Simulation summary

compound; space group; system; lab value; method; remark; result
bct Sn; I4/mmm; initial structure: I4/mmm; -; DFT-PBEsol; doubtful; mean Fermi velocity 15.43 10⁵ m/s
monoclinic ScNb3; P2/m; -; -; DFT-PBE; doubtful; mean Fermi velocity 3.106 10⁵ m/s
trigonal AgInOTe; P3m1; lattice fixed to that of AgInOSe; -; PBE+D3(BJ); doubtful; mean Fermi velocity 4.704 10⁵ m/s
orthorhombic Ru3Co; Pmm2; -; -; DFT-PBEsol; doubtful; mean Fermi velocity 3.643 10⁵ m/s
monoclinic Se; C2/m; -; -; PBE+D3; -; mean Fermi velocity 6.150 10⁵ m/s
simple cubic Sb; -; -; -; PBE+D3(BJ); -; mean Fermi velocity 16.18 10⁵ m/s
cubic ordered EuHg0.5Cd0.5; Fm-3m; -; -; DFT (LDA); -; "mean Fermi velocity 4.949 10⁵ m/s; largest spin moment on one atom 7.055 μB"
L12 Ag3In; -; -; Ag3In (alloy, P63/mmc): Young's modulus = 82.3 GPa (303 K, nanoindentation); DFT-PBE; -; "mean Fermi velocity 11.82 10⁵ m/s; shear modulus (Hill average) 20.57 GPa; Young's modulus (Hill average) 56.77 GPa; elastic constant C11 91.14 GPa; elastic constant C12 72.61 GPa; elastic constant C44 34.80 GPa"
SiGe; P63/mmc; -; -; SCAN; -; "mean Fermi velocity 12.04 10⁵ m/s; energy relative to the P3m1 structure 407.4 meV/atom"
body-centered cubic Ag; -; -; -; PBE+D2; -; "mean Fermi velocity 13.68 10⁵ m/s; energy relative to the P63/mmc structure -41.94 meV/atom"
trigonal Be2BiCl; P3m1; -; -; PBE+D3(BJ); doubtful; mean Fermi velocity 3.728 10⁵ m/s
rhombohedral InBBi2; R3m; lattice fixed to that of InBSb2; -; DFT-PBE; doubtful; mean Fermi velocity 5.118 10⁵ m/s
delta-TaN; -; -; -; DFT (LDA); -; mean Fermi velocity 10.88 10⁵ m/s
B2 LiAu; -; -; -; DFT-PBE; doubtful; mean Fermi velocity 8.854 10⁵ m/s
hexagonal ZrTe; P-6m2; +1.5% isotropic strain within the (0001) plane; -; revPBE; -; mean Fermi velocity 2.867 10⁵ m/s
hcp Pd; P6_3/mmc; -; -; DFT-PBE; -; mean Fermi velocity 2.379 10⁵ m/s
hcp Pt; P6_3/mmc; +4.5% isotropic strain within the (0001) plane; -; DFT-PBE; -; "mean Fermi velocity 2.643 10⁵ m/s; mean in-plane stress, positive in tension 8.729 GPa"
trigonal AgAuCuSn; P3m1; -; -; AM05; doubtful; mean Fermi velocity 9.632 10⁵ m/s
tetragonal CoCuAl; I4mm; -; -; RPBE; -; mean Fermi velocity 3.723 10⁵ m/s
tetragonal SnSb; P4/mmm; uniaxially strained by +1.5% along [110], zero transverse strain; -; WC; doubtful; "mean Fermi velocity 11.61 10⁵ m/s; energy relative to the unstrained cell 1.713 meV/atom"
trigonal AuTlSeTe; P3m1; 2 GPa; -; DFT-PBE; -; mean Fermi velocity 2.671 10⁵ m/s
MoNb; P4/mmm; on the lattice of MoNi; -; r²SCAN+rVV10; -; mean Fermi velocity 5.134 10⁵ m/s
hexagonal ordered Hf0.5Zr0.5N; P-6m2; -; -; MS2; doubtful; mean Fermi velocity 4.818 10⁵ m/s
hexagonal NiCuAl2; P-6m2; lattice fixed to that of AgCuAl2; -; RPBE; doubtful; mean Fermi velocity 5.538 10⁵ m/s
tetragonal ordered Ta0.5Nb0.5C; P4/mmm; lattice fixed to that of TaNbN2; -; DFT-PBE; -; mean Fermi velocity 8.786 10⁵ m/s
L12 Ni3Pd; Pm-3m; -; -; DFT-r2SCAN; doubtful; mean Fermi velocity 2.738 10⁵ m/s
trigonal CuGaO2; P3m1; 6 GPa; -; r²SCAN+D4; -; mean Fermi velocity 1.132 10⁵ m/s
rock salt GdBi; -; +1.6% isotropic strain within the (111) plane; -; DFT (LDA); -; "mean Fermi velocity 7.017 10⁵ m/s; largest spin moment on one atom 7.049 μB"
orthorhombic BaSn; Cmcm; -; -; WC; doubtful; mean Fermi velocity 3.111 10⁵ m/s
tetragonal NiAgPt2; P4/mmm; lattice fixed to that of NiAgCu2; -; DFT (LDA); doubtful; mean Fermi velocity 3.384 10⁵ m/s
cubic Mg3P; Pm-3m; -; -; rSCAN; doubtful; mean Fermi velocity 8.803 10⁵ m/s
L12 TiPt3; Pm-3m; -; -; DFT-PBEsol; -; mean Fermi velocity 2.796 10⁵ m/s